TaS2IBr (P-1); rVV10; formation energy: -0.93 eV/atom
Sn2Si3 (Imm2), at 1.5 GPa; DFT-r2SCAN; lowest optical phonon at the zone centre (negative if imaginary): 41.29 cm⁻¹
Al$_{3}$AsSb$_{2}$ (No. 156), at 1 gigapascals; DFT-HSE06; volume: 26.7 Å³/atom
CsInZrF$_{6}$ (cesium indium zirconium fluoride) (No. 5); BEEF-vdW; formation energy: -3.27 eV/atom
Ba$_{2}$AuAs (barium gold arsenide) (No. 166); DFT-HSE06; volume: 38.9 Å³/atom
ZnPbP2 (I-42d); DFT-HSE06; hole mass (harmonic mean over directions): 0.104 m_e
RbZnP (P4/nmm); DFT-PBEsol; shear modulus (Hill average): 17.59 GPa; Young's modulus (Hill average): 42.88 GPa; elastic constant C11: 76.76 GPa; elastic constant C12: 15.60 GPa; elastic constant C13: 13.49 GPa; elastic constant C33: 24.37 GPa
ordered Nb$_{0.5}$Ta$_{0.5}$C (No. 99); DFT (LDA); density of states within about 0.4 eV of the Fermi level: 0.325 states/eV per atom
Mg-Hf-Ir-Tl compound MgHfIrTl (No. 216), keeping the MgHfIrAl lattice; DFT-HSE06; calculated band gap: 1.34 eV
Rh-In compound RhIn$_{2}$ (No. 123), keeping the CoIn$_{2}$ lattice; r2SCAN+rVV10; density of states within about 0.2 eV of the Fermi level: 0.407 states/eV per atom; mean Fermi velocity: 8.537 10⁵ m/s
A15 Ta$_{3}$Au, biaxially strained by +0.5% in the (001) plane; EAM (force field); lowest optical phonon at the zone centre (negative if imaginary): 64.46 cm⁻¹
scheelite-type ScVO$_{4}$ (No. 88), +1.5% biaxial strain in (001), no Poisson relaxation; SevenNet-0+D3(BJ) (machine-learned potential); energy relative to the unstrained cell: 5.966 meV/atom; mean in-plane stress, positive in tension: 5.737 GPa
Sr$_{3}$Bi$_{2}$O$_{8}$ (strontium bismuth oxide) (No. 166); DFT-HSE06; calculated smallest direct gap: 2.891 eV; hole mass (harmonic mean over directions): 1.024 m_e
GeS$_{2}$ (No. 122), biaxially strained by +1.2% in the (110) plane; HISS; lowest optical phonon at the zone centre (negative if imaginary): 99.51 cm⁻¹
Ge$_{3}$C (No. 115); GFN1-xTB (tight binding); calculated band gap: 0.00 eV
MgCd$_{2}$Sn$_{2}$Se$_{5}$ (magnesium cadmium tin selenide) (No. 160); DFT-PBEsol; calculated band gap: 0.00 eV
Mg-Au-Al compound MgAu$_{2}$Al (No. 123); AM05; formation energy: -0.50 eV/atom
Ga$_{2}$NP (No. 160), ε_[1$\bar{1}$00] = -2%, uniaxial; DFT-PBEsol (remark: doubtful); electron-phonon coupling constant λ: 0.138; electrons' mean free path at 300 K: 28.55 nm
TiNbGe$_{4}$ (titanium niobium germanide) (No. 22); DFT-PBEsol; phonon-limited resistivity at 300 K: 19.8 μΩ cm
Na$_{2}$Li$_{3}$InO$_{4}$ (sodium lithium indium oxide) (No. 5); DFT-r2SCAN; mean electron effective mass: 0.46 m_e
Al5As4Sb (I-4m2); DFT-PBEsol (remark: without LO-TO splitting); highest zone-center phonon frequency: 374 cm-1
CsKLi2Cl4 (Cmmm); DFT-r2SCAN; density: 2.281 g/cm³; mean distance to the nearest neighbour: 3.037 Å; lattice constant a: 8.828 Å; lattice constant b: 12.40 Å; lattice constant c: 4.357 Å; mean distance from K to its 6 nearest neighbours: 2.972 Å
Au-Cu-Zn compound Au$_{2}$CuZn (No. 123); DFT-PBEsol (remark: doubtful); mean Fermi velocity: 11.52 10⁵ m/s
TaTi$_{2}$N$_{3}$ (tantalum titanium nitride) (No. 38); DFT-PBEsol; formation energy: -1.47 eV/atom
Sr$_{2}$FeO$_{2}$F$_{2}$ (No. 139); DFT-HSE06; lowest optical phonon at the zone centre (negative if imaginary): 118.9 cm⁻¹
Zr$_{3}$As$_{4}$ (zirconium arsenide) (No. 220); DFT-r2SCAN (remark: without LO-TO splitting); highest zone-center phonon frequency: 221 cm-1
ordered Al$_{0.5}$In$_{0.25}$Ga$_{0.25}$As$_{0.25}$Sb$_{0.75}$ (No. 38); AM05 (remark: without LO-TO splitting); highest zone-center phonon frequency: 319 cm-1
zinc-blende InP, biaxially strained by -0.75% in the (110) plane; DFT-r2SCAN; volume: 25.5 Å³/atom; vs measured: unstrained InP (F-43m): volume = 25.03 Å³/atom (diffraction)
Hf$_{2}$TaW$_{2}$N$_{5}$ (hafnium tantalum tungsten nitride) (No. 156); DFT-r2SCAN; volume: 10.9 Å³/atom
Ta2NiAl3 (P63/mmc), at 20 GPa; DFT-r2SCAN; density of states within about 0.4 eV of the Fermi level: 0.365 states/eV per atom
In2SiSTe2 (Fmm2); PET-OMAD-S (machine-learned potential) (remark: doubtful); volume: 26.6 Å³/atom
Ba3SiSe2S2O (Cm); DFT-r2SCAN; volume: 29.5 Å³/atom